Calculated properties

* Cr2Tl4F2I5Cl (C2/m, No. 12): HSE06 maximum local spin moment 3.348 μ_B
* CuGdO2 (R-3m, No. 166), (11-20) face, t_film = 5.4 Å: r²SCAN maximum local spin moment 6.914 μ_B
* TiCuAgF8 (P3m1): HSE12s maximum local spin moment 0.912 μ_B
* SnTiZr (I4/mmm, No. 139), (100) face, t_film = 7.9 Å: HSE06 (remark: doubtful) maximum local spin moment 1.530 μ_B
* MoV2O6 (P4_2/mnm, No. 136), (001) face, t_film = 16.5 Å: r²SCAN (remark: doubtful) maximum local spin moment 1.393 μ_B
* PbCo2Ir2GeO12 (P31m, No. 157): HSE06 maximum local spin moment 0.956 μ_B
* perovskite CrInO3: HLE17 (remark: not the ground state) maximum local spin moment 2.999 μ_B [observed: ordered moment = 2.5 μB (for Cr, 1.5 K, neutron powder diffraction)]
* CoSeS (P2_13, No. 198), (001) face, t_film = 5.6 Å: HSE06 maximum local spin moment 1.099 μ_B
* Mn4FeNi5 (P2/m): r²SCAN maximum local spin moment 2.980 μ_B
* FeCaBa2O6 (Fm-3m, No. 225), (110) face, t_film = 5.8 Å: LDA maximum local spin moment 1.586 μ_B
* MoKCs2Br4Cl2 (I4/mmm, No. 139): optPBE-vdW maximum local spin moment 2.446 μ_B
* Ba2CuTeO6 (I4/mmm): r2SCAN+D3(BJ) maximum local spin moment 0.700 μ_B
* SnH2F2 (P21), In substituting for Sn, 1 in 6: HSE06+D3(BJ) (remark: doubtful: differences from other cells or methods may come from unequal k-meshes, smearings or other settings) maximum local spin moment 0.212 μ_B
* AlCr3Mn2Se8 (R-3m, No. 166): r²SCAN maximum local spin moment 4.378 μ_B
* FeCuSe2 (P-42m, No. 111): r²SCAN maximum local spin moment 3.439 μ_B
* NiC4N6 (P4_2/mnm, No. 136): N12 maximum local spin moment 1.520 μ_B [observed: NiC4N6 (Pnnm): ordered moment = 2.21 μB (for Ni, neutron powder diffraction)]
* RuLaBa2O6 (P-1, No. 2), Rb at the Ba position (Rb_{Ba}), 1 out of 6: r²SCAN (remark: not the ground state; doubtful: differences from other cells or methods may come from unequal k-meshes, smearings or other settings) maximum local spin moment 1.645 μ_B
* Ca3MnNiO6 (R-3c): r²SCAN (remark: not the ground state) maximum local spin moment 2.580 μ_B [observed: ordered moment = 2.2 μB (for Mn, neutron powder diffraction)]
* defect chalcopyrite Ga2MnSe4: r²SCAN maximum local spin moment 4.436 μ_B [observed: ordered moment = 4.8 μB (for Mn, neutron powder diffraction at 4.2 and 3 K)]
* HoNaRb2F6 (I4/m, No. 87): optPBE-vdW maximum local spin moment 3.856 μ_B
* Ba8BO15 (Cm, No. 8): r2SCAN+D4 maximum local spin moment 0.080 μ_B
* FeLiCl4 (I-4, No. 82), (100) face, t_film = 5.6 Å: PBEsol maximum local spin moment 3.665 μ_B
* Cu8AgPt3, (001)-oriented slab, roughly 13 Å in thickness, a {111} face of the cubic parent, outermost copper substituted with nickel: HISS (remark: doubtful) maximum local spin moment 0.982 μ_B
* IrK2Cl2Br4 (C2/m, No. 12), (110) face, t_film = 11.5 Å: MGGAC maximum local spin moment 0.709 μ_B
* VMgO3 (Cmcm, No. 63): AK13 maximum local spin moment 1.096 μ_B
* IrCaO4 (P2_1/c, No. 14): HSEsol maximum local spin moment 0.418 μ_B
* YGa6AlN8 (P-42m), neutral Al interstitial, 32-atom cell: PBEsol maximum local spin moment 0.160 μ_B
* NdY3S6 (P21/m), (001) surface, 10.6 Å film: optPBE-vdW maximum local spin moment 2.881 μ_B
* NiNaAsO4 (P-1, No. 2): PBEsol maximum local spin moment 1.565 μ_B
* BaSrCrO4 (P21/m), (110) surface, 8.0 Å film: r²SCAN maximum local spin moment 1.593 μ_B
* Bi2SO6 (C2/c, No. 15), H at the O position (H_{O}) (site 1 of 3), doped with 4.17% hydrogen: r²SCAN (remark: doubtful) maximum local spin moment 0.190 μ_B
* MnBaAs2O8 (C2/m, No. 12): HISS (remark: not the ground state) maximum local spin moment 2.753 μ_B